How well do first-principles methods describe Cs2SnCl6 (Fm-3m)?

Band gap: calculated: DFT-PBE 2.58 eV; rSCAN 3.04 eV; DFT-PBEsol 2.26 eV; GW (G0W0@PBE) 4.91 eV; revPBE 2.61 eV; HSEsol 3.79 eV; HSE06@PBE 3.89 eV; AM05 2.52 eV; DFT (LDA) 2.32 eV; DFT-r2SCAN 3.04 eV | lab: 3.9 eV (vacancy-ordered double perovskite); 4.53 eV (optical gap, powder, diffuse reflectance); 4.66 eV (optical gap, diffuse reflectance)
Volume: calculated: DFT-PBEsol 31.05 Å³/atom; DFT (LDA) 27.64 Å³/atom; MACE-MPA-0+D3(BJ) (machine-learned potential) 31.2 Å³/atom; PET-MAD-S 1.6 (machine-learned potential) 31.89 Å³/atom | lab: 30.77 Å³/atom (diffraction)
Lattice constant a: calculated: DFT (LDA) 9.984 Å | lab: 10.392 Å (synchrotron powder X-ray diffraction); 10.35 Å (K2PtCl6 type)